Computed values

r²SCAN predicts that CaNiRuB₂ in I4̄m2, No. 119 has a K0 of 98 GPa.
r2SCAN+rVV10 predicts that Cu2MgSiS4 in Pmn21 has a r2SCAN-BTE phonon thermal conductivity at 300 K, maximised over all directions of 5.50 W/m·K.
r²SCAN predicts that Hf₂ZrC₂ in C2/m, No. 12 has a K0 of 174 GPa.
r2SCAN+U gives Cu₂NiO₃ in Pmmn, No. 59 a density of 6.61 g/cm3 and an E_hull (compound itself excluded from the hull) of 32 meV per atom.
r²SCAN predicts that Zr2BN in Cmcm has a ρ(300 K) for 8 nm × 8 nm wire (r2SCAN, SOC-corrected where applicable) of 41.4 uOhm cm, a τ_Drude (300 K, r2SCAN, SOC-corrected where applicable) of 10.7 fs, a Ziman resistivity ρe-ph at T = 77 K (r²SCAN plus SOC correction, if any) of 2.76 uOhm cm, an unscreened plasma frequency (r2SCAN, spin-orbit corrected where applicable) of 3.79 eV, a temperature coefficient of the phonon-limited resistivity at 300 K (r2SCAN, with any spin-orbit correction) of 0.440 % per K and a resistivity along the most resistive direction divided by that along the least resistive (r²SCAN, any spin-orbit correction included) of 1.46.
G0W0 with spin-orbit coupling gives ordered Mg₀.₈Zn₀.₂O in C2/m, No. 12 a calculated bandgap energy of 6.54 eV.
r2SCAN0 predicts that K2NiF4-type Ca2GeO4 in I4/mmm has a high-frequency dielectric constant of 3.34, a wavenumber of the lowest optical phonon at the Γ point of 164 cm⁻¹ and a wavenumber of the highest vibrational mode at the Brillouin zone center with TO–LO splitting of 843 cm⁻¹.
r2SCAN, without spin-orbit coupling, over all directions gives BaSr2Nb2O8 in R-3m an electron effective mass of 0.48 m_0.
the Boltzmann equation for a metal (r2SCAN, scaled by Ziman's formula, with PBEsol's spin-orbit correction) predicts that Ti₃W₂MoB₄ in Amm2, No. 38 (spin-orbit: if heavy) has a Ziman resistivity ρe-ph at T = 77 K (r²SCAN plus SOC correction, if any) of 0.80 uOhm cm.
r²SCAN predicts that zinc-blende BeS in F-43m has a calculated Eg^dir of 6.24 eV.
phonons alone in r2SCAN, at 300 K gives PtTe2 in P-3m1 (remark: relaxed again to a c axis 7% longer than its try's) an electron λ_mfp (300 K, r2SCAN) of 8.1 nm.
r2SCAN+rVV10 predicts that AgZn₂AlSe₄ in I4̄, No. 82 has a G-modulus of 23 GPa and a modulus of elasticity of 62 GPa.
r2SCAN+rVV10 predicts that ordered ZnTe₀.₈S₀.₂ in P3m1, No. 156 has a formation energy from the elements of -0.57 eV per atom.
Boltzmann equation in r2SCAN gives chalcopyrite BeGeP₂ a fractional contribution of intermode tunnelling to κph at T = 300 K from the phonon Boltzmann equation in r2SCAN of 0.36 %, a κph anisotropy ratio (max/min, 300 K, r2SCAN-BTE) of 1.05, a minimum over directions of the lattice thermal conductivity κl at 300 K from r2SCAN Boltzmann transport of 66.55 W/m·K, a mean ratio of phonon line width to phonon frequency at 300 K (DFT-BTE, r2SCAN) of 0.21 %, a Tr(κL)/3 at 300 K from DFT (r2SCAN) and the Boltzmann transport equation of 67.73 W/m·K and an isotropically averaged lattice contribution to the thermal conductivity for a crystallite size of 20 nm at 300 K (DFT, r2SCAN) of 6.74 W/m·K.
r2SCAN+rVV10 predicts that TlIn₂GaTe₄ in I222, No. 23 has a calculated bandgap energy of 0.30 eV.
GW (G₀W₀@r2SCAN) gives cubic aluminum nitride in F4̄3m, No. 216 a calculated bandgap energy of 5.35 eV. Experimentally, it has a band gap of 5.34 eV (zinc blende, indirect).
r²SCAN gives LaCoGeN in P4/nmm, No. 129 a G-modulus of 73 GPa and a modulus of elasticity of 187 GPa.
r2SCAN+rVV10, from the optical spectrum predicts that Sc₃Rh₇P₄ in C2/m, No. 12 has a free-carrier plasma frequency ωp of 2.91 eV.
r²SCAN gives the (100) surface of Y₁₂Ni₆Cd in Im3̄, No. 204 a surface energy γ of 1.20 J/m2.
r²SCAN gives the (111) surface of Zr₂CuSi₄ in Cmcm, No. 63 a work function Φ of 4.22 eV.
revTPSS gives TiMo in Cmmm, No. 65 a V/N of 15.6 Å3/atom.
the Bethe-Salpeter equation for an X-ray absorption spectrum (on r2SCAN's bands) predicts that alpha-BaZr(PO₄)₂ in C2/m, No. 12 has a σ_abs at the first P K-edge XAS peak (BSE) of 0.18 Mb.
r2SCAN+rVV10 gives Bi₄MgS₇ in Cm, No. 8 a density of 6.11 g/cm3, an E_hull (compound itself excluded from the hull) of 18 meV per atom and an atomization energy per atom of 3.44 eV per atom.
Boltzmann equation in r2SCAN predicts that BaTi2O5 in C2 has a fractional contribution of intermode tunnelling to κph at T = 300 K from the phonon Boltzmann equation in r2SCAN of 25.79 %, a κph anisotropy ratio (max/min, 300 K, r2SCAN-BTE) of 1.33, a minimum over directions of the lattice thermal conductivity κl at 300 K from r2SCAN Boltzmann transport of 2.32 W/m·K, a mean ratio of phonon line width to phonon frequency at 300 K (DFT-BTE, r2SCAN) of 3.65 % and a mean phonon thermal conductivity at 300 K calculated with the r2SCAN functional of 2.73 W/m·K. Experimentally, it has a thermal conductivity of 0.0302 W/(cm K), or 3.02 W/(m K) (328.3 K).
r2SCAN+rVV10 predicts that HfZr5N3 in Cmmm has a width of the hyperbolic energy window of 0.00 eV, a chroma C* of 1, a lightness index L* of 71, a CIE a* of 0.00, a CIE 1976 colour parameter b* of 1 and a minimum plasma frequency over polarization directions of 2.97 eV.
r²SCAN gives CsLa₂CuSe₄ in Cmcm, No. 63 a r2SCAN-BTE phonon thermal conductivity at 300 K, maximised over all directions of 2.15 W/m·K.
r²SCAN gives Ti₂ON₂ in P1, No. 1 a K0 of 231 GPa.
r²SCAN predicts that BaAg₂SnS₄ in I222, No. 23 has an ion-clamped dielectric constant (r²SCAN) of 6.15.
HSE06 predicts that CuMg30AlO32 in P4/mmm has a formation energy from the elements of -2.74 eV per atom.
r²SCAN gives the (110) surface of α-molybdenum disilicide a work function Φ of 4.09 eV. Experimentally, MoSi2 (I4/mmm) has a work function of 4.5 eV.
r²SCAN gives Zr₂Ni₁₂P₇ in P6̄, No. 174 a V/N of 11.8 Å3/atom. In the lab, it shows a volume of 11.93 Å³/atom (diffraction).
r²SCAN gives LuHf₅Si₄ in Amm2, No. 38 a G-modulus of 96 GPa and a modulus of elasticity of 233 GPa.